{"formula": "BeP3", "sg": "I-42d", "xc": "r²SCAN", "net magnetic moment [μB per atom]": 0.00}
{"formula": "alpha-GeTe", "xc": "r²SCAN+D4", "density [g/cm³]": 5.94, "measured": "density 6.14 g/cm³"}
{"formula": "LiCoPO4", "sg": "Pc", "xc": "r²SCAN+U", "density [g/cm³]": 3.17}
{"formula": "cubic thulium iridium hydride (Tm₂Ir₂H₃)", "sg": "Im-3m", "xc": "r²SCAN", "density [g/cm³]": 13.72, "states at Fermi level [per eV per atom]": 0.296}
{"formula": "rhombohedral LaCrO₃", "xc": "r²SCAN+U", "volume [Å³ per atom]": 11.8, "measured": "volume 11.79 Å³/atom (diffraction)"}
{"formula": "orthorhombic ordered Hf₀.₅Zr₀.₅OF₂", "sg": "Imm2", "xc": "r²SCAN", "density [g/cm³]": 6.05, "energy above competing phases [meV/atom]": 50, "cohesive energy [eV/atom]": 6.56}
{"formula": "tetragonal rubidium zinc chromium fluoride (Rb₂ZnCrF₆)", "sg": "P4/mmm", "xc": "HSE", "net magnetic moment [μB per atom]": 0.00}
{"formula": "monoclinic barium bismuth oxide (Ba₂Bi₂O₅)", "sg": "P2₁/m", "xc": "HSE", "calculated band gap [eV]": 3.26}
{"formula": "hexagonal Hf₃Re₃Si₂C", "sg": "P-62m", "xc": "r²SCAN", "calculated band gap [eV]": 0.00}
{"formula": "monoclinic BaB₈O₇N₄", "sg": "C2", "xc": "the learned potential PET-MAD, at its own relaxed structure and not DFT's", "volume, as a learned potential alone relaxes it [Å³ per atom]": 11.49, "formation energy, as a learned potential alone relaxes it [eV per atom]": -2.186, "energy above rivals, as a learned potential alone relaxes it [meV per atom]": 63}
{"formula": "orthorhombic KMn₂AsS", "sg": "Cmcm", "xc": "r²SCAN", "density [g/cm³]": 3.69, "energy above competing phases [meV/atom]": -31, "cohesive energy [eV/atom]": 3.57}
{"formula": "triclinic As₅S₆Cl₇", "sg": "P1", "xc": "r²SCAN+D4", "formation energy [eV per atom]": -0.33}